compound	symmetry	case	theory	remark	result	measured
t-ZrO2	-	under 5 GPa	WC	-	calculated band gap 4.00 eV	ZrO2 (tetragonal, P42/nmc) at ambient pressure: band gap = 5.8 eV
Cu2 In1	Cmcm	under 8 GPa	r²SCAN	-	lowest optical phonon at the zone centre (negative if imaginary) 91.54 cm⁻¹	-
Cu1 Mo1 V2	P4/nmm	-	HSE06	-	density of states within about 0.2 eV of the Fermi level 0.479 states/eV per atom	-
Ba2ZnCuP2	P-6m2	-	r²SCAN	-	density 5.370 g/cm³; mean distance to the nearest neighbour 2.696 Å; lattice constant a 4.146 Å; lattice constant c 9.669 Å; mean distance from the Zn site to its 3 nearest neighbours 2.394 Å	-
ordered AlP0.5As0.25Sb0.25	P-4m2	-	PBEsol	doubtful	mean electronic relative permittivity 9.631; mean lattice thermal conductivity at 300 K 28.88 W/(m K); lattice thermal conductivity across the c axis at 300 K 33.38 W/(m K); lattice thermal conductivity along the c axis at 300 K 19.88 W/(m K); mean lattice thermal conductivity at 300 K with a single isotope of each element 29.23 W/(m K); long-wavelength refractive index (mean over directions) 3.103	-
MoRh2Cu	Pmmm	-	HISS	-	density of states within about 0.2 eV of the Fermi level 0.386 states/eV per atom; mean Fermi velocity 7.856 10⁵ m/s	-
In2GeSTe2	Fmm2	-	PBEsol	-	volume 25.7 Å³ per atom	-
LaPtZn	P-6m2	-	PET-OMAD-S (machine-learned potential)	doubtful: it relaxed to a cell whose proportions differ from the given one's by over 8%	lowest optical phonon at the zone centre (negative if imaginary) 74.65 cm⁻¹	-
C4 Ge1 Si4 Ta1	Cm	-	GFN1-xTB (tight binding)	-	density of states within about 0.2 eV of the Fermi level 0.262 states/eV per atom	-
Ag2 Ge1 Hg1 S4	I-42m	-	HSE12	-	volume 23.3 Å³ per atom	-
2H-AgAlO2	-	biaxial ε_∥ = +0.75%, (11-20) plane	PBEsol	-	volume 11.1 Å³ per atom	unstrained AgAlO2 (P63/mmc): volume = 11.09 Å³/atom (diffraction)
Ca1 Se4 Zn3	R3m	-	HSE06	-	calculated smallest direct gap 2.285 eV	-
Ba2Au3Pb	Pmm2	-	BEEF-vdW	-	formation energy -0.69 eV per atom	-
ordered In0.25Ga0.5Al0.25As	Amm2	-3% uniaxial strain parallel to [100]	HSE06	-	calculated band gap 1.03 eV	-
Sc2LiCuO4	R-3m	1 + 1 superlattice	TASK	-	mean electron effective mass 1.18 electron masses	-
CaScGe2	Amm2	-	PBEsol	-	Poisson's ratio (Hill average) 0.224; longitudinal speed of sound in a polycrystal 5.412 km/s; transverse speed of sound in a polycrystal 3.229 km/s; elastic Debye temperature 385.7 K	-
ordered ZnTe0.75Se0.25	Cm	-	PBEsol	-	bulk modulus 27 GPa	-
Al3 Ca2 Mg1	R-3m	-	HSE06	-	density of states within about 0.2 eV of the Fermi level 0.456 states/eV per atom; shear modulus (Hill average) 36.61 GPa; Young's modulus (Hill average) 87.98 GPa; elastic constant C11 97.23 GPa; elastic constant C12 28.60 GPa; elastic constant C13 20.35 GPa	-
ordered GeS0.75Se0.25	I4/mmm	-	r2SCAN+SOC	-	volume 20.3 Å³ per atom	-
PbSiTeO6	P312	-	SevenNet-0 (machine-learned potential)	-	elastic constant C44 35.31 GPa; Poisson's ratio (Hill average) 0.306; longitudinal speed of sound in a polycrystal 5.182 km/s; transverse speed of sound in a polycrystal 2.740 km/s; elastic Debye temperature 382.9 K	-
Na1 P1 Rb2	P6_3/mmc	(0001)-plane biaxial strain: +1.5%, cell clamped out of plane	rSCAN	-	energy relative to the unstrained cell 1.576 meV/atom; mean in-plane stress, positive in tension 0.618 GPa	-
Ag1 Cd2 Zn1	P4mm	at the lattice parameters of Au2AgZn	r²SCAN	-	mean distance to the nearest neighbour 2.723 Å; mean distance from the Cd site to its first shell of neighbours 2.945 Å	-
Ag1 Au2 In1	I4/mmm	-	PBEsol	-	lattice constant a 4.188 Å; lattice constant c 8.133 Å; density 14.36 g/cm³; mean distance to the nearest neighbour 2.919 Å	-
Ca1 O2	C2/c	biaxial ε_∥ = -4.5%, (001) plane	r²SCAN	-	lowest optical phonon at the zone centre (negative if imaginary) 178.5 cm⁻¹; mean lattice thermal conductivity at 300 K 18.60 W/(m K); mean lattice thermal conductivity at 300 K with a single isotope of each element 18.87 W/(m K)	-